Q: What does GGA-PBEsol give for CoNiCu (space group I4mm, no. 107) (-1% uniaxial strain along [110])?
A: The V/N is 10.7 Å3/atom.

As measured, unstrained EuAg5 (P6/mmm) has a volume of 21.17 Å³/atom (diffraction).
Q: What does PET-OMat-S (machine-learned potential) give for EuAg5 (space group P6/mmm, no. 191) (-0.5% biaxial strain in the (0001) plane)?
A: The V/N is 21.8 Å3/atom.

Q: What does r²SCAN+D3(BJ) give for NbW2ReS8 (space group Pmm2, no. 25)?
A: The V/N is 18.0 Å3/atom.

Q: What does RPBE give for YPbPS (space group P4/mmm, no. 123) (-4.5% biaxial strain in the (001) plane)?
A: The V/N is 23.6 Å3/atom.

Task: estimate the MACE-MPA-0 (machine-learned potential) result for Fe3Co3Si2 (space group R3m, no. 160) (+0.5% biaxial strain in the (0001) plane).
Answer: V/N 11.2 Å3/atom

Task: estimate the GGA-PBE result for Cd3HgZn2Te6 (space group P3m1, no. 156) (at 4.5 GPa).
Answer: V/N 30.7 Å3/atom

Task: estimate the GGA-PBEsol result for Nb3TiO8 (space group Cmmm, no. 65).
Answer: V/N 11.4 Å3/atom

Q: What does r²SCAN give for SrZn2P2 (space group P-3m1)?
A: The V/N is 20.5 Å3/atom.

Experimentally, unstrained Pt3Ga (P4/mbm) has a volume of 14.76 Å³/atom (diffraction).
Q: What does revTPSS give for L12 Pt3Ga (+4.5% uniaxial strain along [001])?
A: The V/N is 14.9 Å3/atom.

Q: What does MACE-MPA-0 (machine-learned potential) give for HfTi3Si4 (space group Pmn2_1, no. 31) (Pmn21 order with 40% unlike pairs)?
A: The V/N is 15.4 Å3/atom.

Experiment gives CaF2 (Fm-3m) a volume of 13.59 Å³/atom (298 K, diffraction).
Q: What does GGA-PBEsol give for CaF2 (space group Fm-3m)?
A: The V/N is 13.3 Å3/atom.

Q: What does PBE+U give for Li4FeOsO6 (space group C2, no. 5)?
A: The V/N is 9.3 Å3/atom.